## scheelite HfGeO₄, under uniaxial strain of -1.2% in the [100] direction
TASK results
computed band gap: 5.78 eV

## LaSe₂ (Immm, no. 71), (010) biaxial strain, ε∥ = +2.25%, ε⊥ = 0
r²SCAN0+SOC results
computed band gap: 2.85 eV
experiment: LaSe2 (P21/c): band gap 1.06 eV (film, optical transmission)

## MgSn₂Se₃ (P3̄m1, no. 164)
TASK results
computed band gap: 0.50 eV

## Ba₃BSbO₃ (P6₃/mmc, no. 194), using the Sr₃BSbO₃ cell parameters
r²SCAN0+SOC results
computed band gap: 2.82 eV